Within DFT (PBEsol), monoclinic InGaAl₂Se₆ (space group Pm, no. 6) is found to have a cell volume per atom of 25.8 Å³ per atom.

Within DFT (PBE), cubic PtIn₂ (space group Fm3̄m, no. 225) is found to have a cell volume per atom of 22.5 Å³ per atom. As measured, it has a volume of 21.48 Å³/atom (diffraction).

Within PBEsol+D3, rhombohedral CaSiO₃ (space group R3̄c, no. 167) is found to have a cell volume per atom of 13.3 Å³ per atom. In experiments on CaSiO3 (P-1), the volume is 12.18 Å³/atom (diffraction).

orthorhombic BaF₂ (space group Pnma, no. 62) was studied in PET-MAD-S 1.6 (machine-learned potential), where its cell volume per atom equals 17.9 Å³ per atom. Experiment gives BaF2 (Fm-3m) a volume of 19.86 Å³/atom (diffraction).

Within MACE-MPA-0 (machine-learned potential), tetragonal Mn₄CoNiCu₂Sb₄ (space group I4̄2m, no. 121) is found to have a cell volume per atom of 17.9 Å³ per atom.

AgSnSe2 (space group R-3m) was studied in PET-MAD-S 1.6 (machine-learned potential), where its cell volume per atom equals 23.2 Å³ per atom.

monoclinic CoPt₃Si₄ (space group Pm, no. 6) was studied in AM05, where its cell volume per atom equals 13.9 Å³ per atom.

Within DFT (PBE), triclinic Ba₃B₆Ge₂O₁₆ (space group P1̄, no. 2) is found to have a cell volume per atom of 12.5 Å³ per atom. Experiment gives it a volume of 11.74 Å³/atom (293 K, diffraction).

PtGe2 (space group Pnnm) was studied in DFT (PBE), where its cell volume per atom equals 18.2 Å³ per atom. As measured, it has a volume of 17.39 Å³/atom (diffraction).

monoclinic ZrTiGeSi₃ (space group C2, no. 5) was studied in DFT (PBEsol), where its cell volume per atom equals 15.5 Å³ per atom.

Within PET-OMat-S (machine-learned potential), monoclinic Na₆Mn₂C₂AsPO₁₄ (space group Pm, no. 6) is found to have a cell volume per atom of 12.8 Å³ per atom.

Within PET-OMat-S+D3(BJ) (machine-learned potential), orthorhombic CdAsP (space group I2₁2₁2₁, no. 24) is found to have a cell volume per atom of 23.2 Å³ per atom.

monoclinic Pb₂Mg₄I₁₁Br (space group Pm, no. 6) was studied in PBE+D3(BJ), where its cell volume per atom equals 35.5 Å³ per atom.

Within MACE-MPA-0 (machine-learned potential), monoclinic Mg₂AlInP₂O₁₀ (space group P2₁, no. 4) is found to have a cell volume per atom of 13.7 Å³ per atom.

Within MACE-MPA-0 (machine-learned potential), monoclinic Ni₃Sn₃Bi (space group Cm, no. 8) is found to have a cell volume per atom of 19.1 Å³ per atom.

orthorhombic Ti₂CSi (space group Pmc2₁, no. 26) was studied in PET-OMat-S (machine-learned potential), where its cell volume per atom equals 12.0 Å³ per atom.

Within DFT (PBE), tetragonal BaSrTi₂O₆ (space group I4mm, no. 107) is found to have a cell volume per atom of 12.8 Å³ per atom.

Within DFT (PBEsol), rhombohedral YLuZn₁₇ (space group R3m, no. 160) is found to have a cell volume per atom of 15.1 Å³ per atom.

tetragonal Cs₂SnBr₅Cl (space group I4mm, no. 107) was studied in DFT (PBEsol), where its cell volume per atom equals 34.5 Å³ per atom.

Within DFT-LDA, monoclinic MgZn₂S₃ (space group Cc, no. 9) is found to have a cell volume per atom of 19.7 Å³ per atom.

Within DFT (PBE), monoclinic CdSnGe₂O₇ (space group C2, no. 5) is found to have a cell volume per atom of 13.4 Å³ per atom.

InS (space group P63/mmc) was studied in DFT-LDA, where its cell volume per atom equals 25.2 Å³ per atom. Experiment gives InS (Pnnm) a volume of 23.29 Å³/atom (diffraction).

Within DFT (PBE), zinc-blende AlSb is found to have a cell volume per atom of 30.3 Å³ per atom. Experiment gives AlSb (F-43m) a volume of 28.86 Å³/atom (diffraction).

Within DFT (PBE), alpha-Sn (space group Fd3̄m, no. 227) is found to have a cell volume per atom of 36.8 Å³ per atom. Experiment gives it a volume of 34.19 Å³/atom (diffraction).

Within DFT (PBE), rhombohedral SnCSi₆ (space group R3m, no. 160) is found to have a cell volume per atom of 19.1 Å³ per atom.

ThRhGa (space group P-62m) was studied in r2SCAN meta-GGA, where its cell volume per atom equals 20.3 Å³ per atom.

hexagonal SrFCl (space group P6₃/mmc, no. 194) was studied in SevenNet-0 (machine-learned potential), where its cell volume per atom equals 21.6 Å³ per atom. Experimentally, SrFCl (P4/nmm) has a volume of 19.74 Å³/atom (diffraction).

InAlSSe (space group P3m1) was studied in PET-OMat-S+D3(BJ) (machine-learned potential), where its cell volume per atom equals 25.0 Å³ per atom.

tetragonal CeFeSi (space group P4/nmm, no. 129) was studied in SevenNet-l3i5 (machine-learned potential), where its cell volume per atom equals 18.3 Å³ per atom.

Within PET-OMAD-S (machine-learned potential), trigonal LiSbTe₂ (space group P3̄m1, no. 164) is found to have a cell volume per atom of 27.4 Å³ per atom.

Within r2SCAN meta-GGA, triclinic Ge₂SnSiO₈ (space group P1, no. 1) is found to have a cell volume per atom of 15.5 Å³ per atom.

rhombohedral CuCrAsBr (space group R3m, no. 160) was studied in PET-OMat-S (machine-learned potential), where its cell volume per atom equals 20.7 Å³ per atom.